First-principles data

cubic RuSe2 was studied in SCAN (remark: doubtful: it includes the strain energy of another functional's geometry), where its formation energy equals -0.50 eV/atom. Experimentally, it has a formation enthalpy of -162.1 kJ/mol (298.15 K, static decomposition pressures).
W2P3N (Cm) was studied in PET-OMat-S (machine-learned potential), where its bulk modulus equals 172 GPa.
Within r²SCAN, Nb2CN (100) (Imm2) (4.5 Å thick film) is found to have a work function of 3.93 eV.
A film with its surfaces parallel to the (010) planes of Ta2O5 (approx. thickness 13 Å, S instead of the outermost O) was studied in PBEsol, where its density of states within about 0.2 eV of the Fermi level equals 0.284 states/eV per atom.
YTaS6 (Pm) was studied in PBE+D3(BJ), where its formation energy equals -1.14 eV/atom.
Within vdW-DF-C09, a film with its surfaces parallel to the (0001) planes of Mn3Sn (approx. thickness 8 Å, Fe instead of the outermost Mn) is found to have a work function of 4.55 eV.
Within r²SCAN, the (11-20) surface of Pb4S2SeTe (R3m) (4.4 Å film) is found to have an electron affinity of 3.16 eV.
The N_{P} defect in Pd3In2PCl (R3m) (1 in every 4 substituted) was studied in PBEsol, where its lattice constant a equals 5.710 Å, its lattice constant c equals 13.59 Å, its mean distance from the doped site to its 3 nearest neighbours equals 2.003 Å and its change in volume per atom equals -1.463 %.
Within r²SCAN+rVV10, MgCuClBr3 (Cm) is found to have a largest spin moment on one atom of 0.498 μB.
Within PBEsol, SnGe3S6Se2 (P1) is found to have a shear modulus (Hill average) of 11.20 GPa, a Young's modulus (Hill average) of 27.89 GPa, a highest zone-centre vibration of the computed cell of 391.3 cm⁻¹, an energy of mixing from Sn2S3Se and Ge2S3Se in the C2 structure of -0.299 meV/atom, a Poisson's ratio (Hill average) of 0.246 and a longitudinal speed of sound in a polycrystal of 2.982 km/s.
The Sb_{Cd} defect (site 2 of 2) in CdAlGaS4 (P2) (1 in every 4 substituted) was studied in WC (remark: doubtful: it includes the strain energy of another functional's geometry), where its substitution energy equals 2.82 eV.
Within HSE06, a sheet of In3GaTe2Se2 (Cm) (2 layers) (remark: doubtful) is found to have an electron affinity of 4.19 eV.
ZnSe (110) (8.0 Å thick film) was studied in r²SCAN, where its mean distance to the nearest neighbour equals 2.400 Å, its distance between the film's outermost nuclei equals 6.377 Å and its shortest distance between two atoms equals 2.388 Å.
Within PBEsol, BaCu2As2 (I4/mmm) is found to have a volume of 20.0 Å³/atom.
Within PBEsol, CdSb-type ZnSb (010) (11.5 Å thick film) is found to have a calculated band gap of 0.33 eV. When bulk ZnSb (Pbca) is measured, the band gap is 0.56 eV.
Within r²SCAN+rVV10, a nanosheet of MnCl3 (P3_212) (1-layer slab) (remark: not the ground state) is found to have an electron affinity of 6.39 eV.
Within MACE-MPA-0+D3(BJ) (machine-learned potential), a sheet of InSe (R3m) (1 layer) is found to have a cleavage energy of 0.28 J/m2.
Within PBEsol, NiCu (001) (P4/nmm) (14.1 Å thick film) is found to have a density of states at the Fermi level of 1.320 states/eV per atom, a spin polarisation near the Fermi level of -67.20 % and a largest spin moment on one atom of 0.423 μB.
A film with its surfaces parallel to the (100) planes of TaW (roughly 11 angstroms thick) was studied in PBEsol, where its lattice constant a equals 3.198 Å, its lattice constant b equals 6.462 Å, its mean distance to the nearest neighbour equals 2.689 Å and its height between the outermost atoms equals 9.513 Å.
Within PBEsol, the C_{N} defect (next to 4 Ga) in Ga2AlN2As (P3m1) (1 in every 8 substituted) is found to have a lattice constant a of 3.377 Å, a lattice constant c of 8.798 Å, a mean distance from the doped site to its 4 nearest neighbours of 1.985 Å and a change in volume per atom of -0.246 %.
Within LDA, a film with its surfaces parallel to the (11-20) planes of ZrB2 (approx. thickness 9 Å, Nb instead of the outermost Zr) is found to have a mean distance to the nearest neighbour of 1.999 Å, a height between the outermost atoms of 7.715 Å and a distance from a replaced site to the nearest atom of the rest of the film of 2.432 Å.
Within SCAN, the neutral V_{Sb} defect in ordered In0.5Al0.5Sb (P-4m2) (cell size N_atoms = 32) is found to have a calculated widest gap near the Fermi level of 0.396 eV and a calculated gap between filled and empty levels of 0.000 eV.
Within MACE-MPA-0 (machine-learned potential), ordered W0.6Mo0.4Si2 (010) (Fmmm) (7.8 Å thick film) is found to have a surface energy of 2.31 J/m2.
Within rev-vdW-DF2, a nanosheet of SnSSe (C2/m) (1-layer slab) (remark: doubtful) is found to have a hole mass (harmonic mean over directions) of 0.491 m_e.